First-principles data

* Sc2GaAlO6 [P-6m2], -2.4% biaxial strain in the (0001) plane: SevenNet-l3i5 (machine-learned potential) volume per atom 10.7 Å³ per atom
* TiGeSi [F222, no. 22], +0.5% biaxial strain in the (001) plane: PBEsol volume per atom 14.8 Å³ per atom
* indium(II) sulfide [R3m, no. 160]: SevenNet-0+D3(BJ) (machine-learned potential) volume per atom 26.0 Å³ per atom; vs expt.: InS (Pnnm): volume 23.29 Å³/atom (diffraction)
* In2GaAlO4 [P-3m1]: PBE volume per atom 12.7 Å³ per atom
* Al3As2Sb [I-4m2, no. 119], +1.5% uniaxial strain along [001]: AM05 volume per atom 25.2 Å³ per atom
* stannic sulfide [I4/m, no. 87], +1.5% uniaxial strain along [001]: PBEsol volume per atom 26.6 Å³ per atom
* hexagonal close-packed elemental cadmium: PBEsol volume per atom 20.7 Å³ per atom; vs expt.: volume 21.59 Å³/atom (diffraction)
* MgZn5O6 [P3m1], +1% biaxial strain in the (0001) plane: CHGNet 0.3.0+D3(BJ) (machine-learned potential) volume per atom 12.2 Å³ per atom